Simulation summary

Cd3Zn2S4Te [R3m] was studied in DFT (r2SCAN), where its volume per atom equals 24.8 Å³ per atom. TaC2 [P6/mmm] was studied in hybrid DFT (HSE06), where its volume per atom equals 9.0 Å³ per atom. SrCd2O3 [Cmmm] was studied in DFT (PBEsol), where its volume per atom equals 15.9 Å³ per atom. AlRh2NiC [P4/mmm] was studied in vdW-DF-cx, where its volume per atom equals 12.1 Å³ per atom. Within SCAN+rVV10, Sr2RuGaO6 [Fm-3m] (remark: not the ground state) is found to have a volume per atom of 11.8 Å³ per atom. W2ZnO4 [Fd-3m] was studied in PET-MAD-S 1.6 (machine-learned potential), where its volume per atom equals 11.1 Å³ per atom. Cs3BS2O [Pm] was studied in DFT (LDA), where its volume per atom equals 42.1 Å³ per atom. Within DFT (r2SCAN), FrInTe2 [P6_3/mmc] is found to have a volume per atom of 38.8 Å³ per atom. MoTi5N6 [P4/mmm] was studied in PET-OMat-S (machine-learned potential), where its volume per atom equals 9.7 Å³ per atom. ScAgTe2 [P-42_1m] was studied in PET-OMAD-S (machine-learned potential), where its volume per atom equals 25.4 Å³ per atom. Within rMS-RPBEl, fluorite-type PtAl2 [Fm-3m] is found to have a volume per atom of 17.3 Å³ per atom. Experiment gives it a volume of 17.20 Å³/atom (diffraction). Within DFT (r2SCAN), MgTaN2 [I4_1/amd] is found to have a volume per atom of 10.2 Å³ per atom.